{"formula": "CaMg", "sg": "Pm-3m, No. 221", "xc": "DFT-r2SCAN", "volume [A^3/atom]": 31.3}
{"formula": "K3ReO2(CN)4", "sg": "P-1", "xc": "DFT-r2SCAN", "volume [A^3/atom]": 19.1, "lab value": "volume = 19.01 Å³/atom (diffraction)"}
{"formula": "CaEu3N2Br2", "sg": "Cm, No. 8", "xc": "DFT-r2SCAN", "volume [A^3/atom]": 22.0}
{"formula": "Y3N2Br3", "sg": "C2/m, No. 12", "xc": "DFT-HSE06", "volume [A^3/atom]": 24.2}
{"formula": "RbAlMo2O8", "sg": "P-3", "xc": "DFT-r2SCAN", "volume [A^3/atom]": 16.5}
{"formula": "LiSrAlF6 (lithium strontium hexafluoroaluminate)", "sg": "P312, No. 149", "xc": "r2SCAN0", "volume [A^3/atom]": 12.5}
{"formula": "Fe3GeTe2 (iron germanium telluride)", "sg": "P63/mmc, No. 194", "xc": "r2SCAN+rVV10", "volume [A^3/atom]": 19.4}
{"formula": "Tl2Mn3Se4", "sg": "P42/mcm, No. 132", "xc": "DFT-r2SCAN", "volume [A^3/atom]": 26.3}
{"formula": "BaMgAu", "sg": "P-62m, No. 189", "xc": "DFT-PBE", "volume [A^3/atom]": 29.9}
{"formula": "TiF3 (titanous fluoride)", "sg": "I41, No. 80", "xc": "r2SCAN+U", "volume [A^3/atom]": 22.0, "lab value": "TiF3 (R-3c): volume = 14.53 Å³/atom (diffraction)"}
{"formula": "TlCoCl3 (thallium cobalt trichloride)", "sg": "P63/mmc, No. 194", "xc": "r2SCAN+U+rVV10", "volume [A^3/atom]": 23.8}
{"formula": "Li4BeP2", "sg": "Pmm2, No. 25", "xc": "LAK", "volume [A^3/atom]": 13.2}
{"formula": "Ca2Ru4ZnGe3", "sg": "I4/mmm, No. 139", "xc": "DFT-r2SCAN", "volume [A^3/atom]": 17.9}
{"formula": "CaTmNiGe3", "sg": "P6/mmm, No. 191", "xc": "DFT-r2SCAN", "volume [A^3/atom]": 19.9}
{"formula": "CsCrCl3 (cesium trichlorochromate(II))", "sg": "C2221, No. 20", "xc": "r2SCAN+rVV10", "volume [A^3/atom]": 26.2, "lab value": "CsCrCl3 (P63mc): volume = 28.38 Å³/atom (diffraction)"}
{"formula": "Li2GaBO4", "sg": "Pc, No. 7", "xc": "DFT-r2SCAN", "volume [A^3/atom]": 8.9}
{"formula": "PrPt3In5", "sg": "Amm2, No. 38", "xc": "DFT-r2SCAN", "volume [A^3/atom]": 21.5}
{"formula": "HoAgSe2", "sg": "R-3m, No. 166", "xc": "DFT-r2SCAN", "volume [A^3/atom]": 30.0}
{"formula": "Ta2Re2Si", "sg": "P-3m1, No. 164", "xc": "DFT-r2SCAN", "volume [A^3/atom]": 17.4}
{"formula": "Ba3VO5", "sg": "I4/mcm", "xc": "r2SCAN+U", "volume [A^3/atom]": 17.4}
{"formula": "RbCr2AsSe2", "sg": "P-6m2, No. 187", "xc": "r2SCAN+rVV10", "volume [A^3/atom]": 21.8}
{"formula": "Sr3Fe2O5", "sg": "Immm", "xc": "DFT-r2SCAN", "volume [A^3/atom]": 14.4}
{"formula": "Mg3Cu2Si", "sg": "P-3m1", "xc": "DFT-r2SCAN", "volume [A^3/atom]": 16.0}
{"formula": "Cu3O4", "sg": "C2/m, No. 12", "xc": "r2SCAN+rVV10", "volume [A^3/atom]": 9.8}
{"formula": "Ta2VSn", "sg": "P42/mmc, No. 131", "xc": "DFT-r2SCAN", "volume [A^3/atom]": 17.8}
{"formula": "Sr2MnReO6", "sg": "P21/c, No. 14", "xc": "r2SCAN+U", "volume [A^3/atom]": 12.8}
{"formula": "NaAlTe2", "sg": "I-42d, No. 122", "xc": "r2SCAN+rVV10", "volume [A^3/atom]": 33.0}
{"formula": "TlFeCr2O8", "sg": "C2/m, No. 12", "xc": "DFT-r2SCAN", "volume [A^3/atom]": 15.5}
{"formula": "Eu(OH)Br2", "sg": "Pmmn, No. 59", "xc": "DFT-r2SCAN", "volume [A^3/atom]": 21.8}
{"formula": "CeFe4Pd11", "sg": "C2/m", "xc": "DFT-PBE", "volume [A^3/atom]": 15.4}
{"formula": "LiBO2", "sg": "R-3m", "xc": "DFT-r2SCAN", "volume [A^3/atom]": 6.1, "lab value": "LiBO2 (P21/c): volume = 9.26 Å³/atom (diffraction)"}
{"formula": "SmBiTe", "sg": "P4/nmm, No. 129", "xc": "r2SCAN+rVV10", "volume [A^3/atom]": 30.4}